Lattice constant c: theory against experiment

Bi2Te3 (R-3m)
- measured: 30.36 Å (trigonal, layered)
- measured: 30.5 Å (rhombohedral)
- calculated, r2SCAN: 29.57 Å
- calculated, PBE+D3(BJ): 30.25 Å

LiFeAs (P4/nmm)
- measured: 6.364 Å
- measured: 6.364 Å (tetragonal, 215 K)
- measured: 6.357 Å (tetragonal)
- calculated, PBEsol: 6.063 Å
- calculated, PBE: 6.132 Å

FeZr2 (I4/mcm)
- measured: 5.596 Å (diffraction)
- calculated, PBEsol: 5.649 Å
- calculated, r2SCAN: 5.748 Å

AgTaN2 (R-3m)
- measured: 18.81 Å (powder)
- calculated, PBEsol: 17.55 Å

Eu4As2O (I4/mmm)
- measured: 16.193 Å
- calculated, PBEsol: 15.64 Å

Hg2SnSe4 (I-4)
- measured: 11.55 Å (thiogallate (defect chalcopyrite))
- measured: 11.558 Å
- measured: 11.557 Å (thiogallate (defect chalcopyrite))
- calculated, LDA: 11.38 Å

Lu6WO12 (R-3)
- measured: 9.145 Å
- calculated, r2SCAN: 9.141 Å
- calculated, HSE06: 9.172 Å

KZn2BO3Cl2 (R32)
- measured: 26.386 Å (293 K, X-ray diffraction)
- calculated, HSE06: 26.85 Å
- calculated, PBEsol: 25.81 Å
- calculated, r2SCAN: 26.38 Å

KSbF6 (P42/mcm)
- measured: 10.07 Å (single crystal, single-crystal X-ray diffraction)
- calculated, PBEsol: 9.818 Å

černýite (Cu2CdSnS4)
- measured: 10.84 Å (tetragonal)
- calculated, PBE: 11.02 Å
- calculated, HSE06: 10.91 Å
- calculated, r2SCAN: 10.88 Å
- calculated, PBEsol: 10.83 Å

defect chalcopyrite CdAl2S4 (I-4)
- measured: 10.103 Å (diffraction)
- calculated, PBEsol: 10.14 Å
- calculated, PBE: 10.26 Å
- calculated, r2SCAN: 10.15 Å

Zr2PbC (P63/mmc)
- measured: 14.66 Å (MAX phase)
- measured: 14.67 Å (powder)
- calculated, r2SCAN: 14.85 Å